DFT results

- Co₉NbTa₂ in P4/mmm, No. 123, at 15 GPa: MACE-MPA-0 (machine-learned potential) average volume per atom 11.5 Å³ per atom
- BaSrTi2O6 in Amm2: SevenNet-l3i5+D3(BJ) (machine-learned potential) average volume per atom 12.6 Å³ per atom
- NbSSe in P6̄m2, No. 187: GFN1-xTB (tight binding) average volume per atom 16.3 Å³ per atom
- SnTiBa₂O₆ in P4mm, No. 99, under biaxial strain of -1% in the (001) plane: PET-OMAD-S (machine-learned potential) average volume per atom 13.3 Å³ per atom
- ordered ZnSe₀.₂Te₀.₈ in Imm2, No. 44, under biaxial strain of +2.25% in the (001) plane: Stillinger-Weber (force field) average volume per atom 27.7 Å³ per atom
- ordered Sn₀.₂₅Si₀.₇₅ in Pmma, No. 51, uniaxial strain ∥ [010]: +1.5%: DFT (PBE) average volume per atom 23.9 Å³ per atom
- ZrSiO₄ in Pmc2₁, No. 26: SevenNet-0 (machine-learned potential) average volume per atom 17.9 Å³ per atom; vs expt.: ZrSiO4 (I41/amd): volume = 10.86 Å³/atom (diffraction)
- rock-salt InP in Fm-3m: r2SCAN meta-GGA average volume per atom 20.7 Å³ per atom; vs expt.: InP (F-43m): volume = 25.27 Å³/atom (diffraction)
- PbZnAg₂S₄ in I4̄2m, No. 121, under biaxial strain of +1.2% in the (100) plane: DFT (PBE) average volume per atom 24.5 Å³ per atom
- W3MoS2Se6 in P3m1, +1.6% biaxial strain in the (0001) plane: CHGNet 0.3.0+D3(BJ) (machine-learned potential) average volume per atom 19.7 Å³ per atom
- NiPd₂CoGe₄ in Pm, No. 6: MACE-MPA-0 (machine-learned potential) average volume per atom 15.0 Å³ per atom
- Sn₂Hf₄SiGeO₁₆ in Pmmm, No. 47, uniaxial strain ∥ [010]: -1%: DFT (PBE) average volume per atom 11.7 Å³ per atom